Computed values

| Crystal | Symmetry | Functional | Result | measured |
|---|---|---|---|---|
| β-Ti3Au | Pm-3n | r²SCAN | cell volume per atom 16.4 Å^3/atom | volume 16.54 Å³/atom (diffraction) |
| C1 Tc3 U1 | Pm3̄m, No. 221 | GGA-PBEsol | K0 284 GPa | - |